| crystal | symmetry | case | theory | result | experiment |
|---|---|---|---|---|---|
| Cu2HgGeSeS3 | Cm | - | DFT-r2SCAN | formation energy -0.4 eV per atom | - |
| (21̄1̄1)-oriented MoAlGe surface | P3₂12 | - | DFT-r2SCAN | surface energy 1.8 J/m² | - |
| hafnium(IV) selenide | P3̄m1 | As in an interstitial position (Asᵢ) | the study of a defect (r²SCAN+rVV10, against HSE06's band edges) | defect's formation energy in mid-gap, under the growth that favours it 1.67 eV; interstitial's formation energy in mid-gap, from its element 1.67 eV | - |
| Na2VO3 | C2/m | - | r²SCAN+rVV10 | density 3.80 g/cm³; energy above competing phases 56 meV/atom; cohesive energy 4.96 eV/atom | - |
| GeSi₂O₆ | C2 | - | DFT-r2SCAN | net magnetic moment 0.0 μB per atom | - |
| Zn2TeSe | I-42d | (110) surface | DFT-r2SCAN | ionization potential 5.7 eV | - |
| Zr₂TcIn | Fm3̄m | - | r²SCAN+rVV10 | shear modulus 40 GPa; Young's modulus 111 GPa | - |
| (101̄0)-oriented Ni₇Sn surface | P6̄m2 | - | DFT-r2SCAN | surface energy 1.6 J/m² | - |
| Hf₈N₅ | P4̄m2 | - | DFT-r2SCAN | density 13.42 g/cm³; energy above competing phases 76 meV/atom; cohesive energy 7.23 eV/atom; states at Fermi level 0.43 per eV per atom | - |
| (130)-oriented La₂TlN surface | Cmcm | - | DFT-r2SCAN | surface energy 0.8 J/m² | - |
| Sr₃B₂N₄ | Pm3̄m | - | r²SCAN+rVV10 | density 3.85 g/cm³; energy above competing phases 9 meV/atom; cohesive energy 5.50 eV/atom | Sr3B2N4 (α, cubic, Im-3m): density = 3.8 g/cm³ (calculated from X-ray cell) |
| (110)-oriented LiHf₂Re surface | Fm3̄m | slab: large | the study of adsorption in BEEF-vdW (on RPBE's structures) | spread of the adsorption energy of OH over BEEF-vdW's ensemble 0.27 eV | - |
| stannous chlorophosphate | Ama2 | - | DFT-r2SCAN | density 4.27 g/cm³; energy above competing phases -10 meV/atom; cohesive energy 4.64 eV/atom | - |
| CuCd₂GaTe₄ | I4̄ | - | DFT-r2SCAN | net magnetic moment 0.0 μB per atom | - |
| lanthanum lutetium oxide | Pnma | site: Lu | an estimate of Ce³⁺'s light (r²SCAN+U ΔSCF and a learned potential's force constants, scaled to measurement) | estimated energy of Ce³⁺'s 5d-4f emission 2.12 eV | - |
| Sr₂Ga₂GeO₇ melilite | - | - | r²SCAN+rVV10 | bulk modulus 99 GPa | - |
| Mg2MnNb2O8 | C2/c | - | r²SCAN+U | volume 11 Å³ per atom | - |
| MgZn₂Te₃ | Cc | Cu in an interstitial position (Cuᵢ) | the study of a defect (r²SCAN+rVV10, against HSE06's band edges) | defect's formation energy in mid-gap, under the growth that favours it 1.49 eV; interstitial's formation energy in mid-gap, from its element 1.49 eV | - |
| orthorhombic calcium titanium trioxide | Pnma | - | DFT-r2SCAN | shear modulus 113 GPa; Young's modulus 283 GPa | shear modulus = 104 GPa (perovskite, isotropic aggregate) |
| CdAl4As4Se | R3m | - | DFT-r2SCAN | density 4.17 g/cm³; energy above competing phases 11 meV/atom; cohesive energy 3.59 eV/atom | - |
| (131)-oriented Sc₆SeS₅ surface | C2/m | - | DFT-r2SCAN | surface energy 0.6 J/m² | - |
| Ba₃ZnRu₂O₉ | P6₃/mmc | - | DFT-r2SCAN | net magnetic moment 0.0 μB per atom | - |
| CuInSnS4 | Imma | (101) surface | the study of adsorption in HSE06+D4 (starting from r²SCAN+rVV10's structures) | adsorption energy of H by HSE06+D4 -1.33 eV | - |
| (110)-oriented MgCu2-type ZrW₂ surface | - | - | DFT-PBEsol | surface energy 3.2 J/m² | - |